crystal, space group, system, method, theoretical band gap [eV], measured
FeAl, Pm-3m, +2% uniaxial strain along [001], PBEsol, 0.0, "unstrained FeAl (Pm-3m): band gap = 0 eV (metallic, no gap)"
ZrVS4, P-6m2, -1% biaxial strain in the (0001) plane, r2SCAN, 0.0, -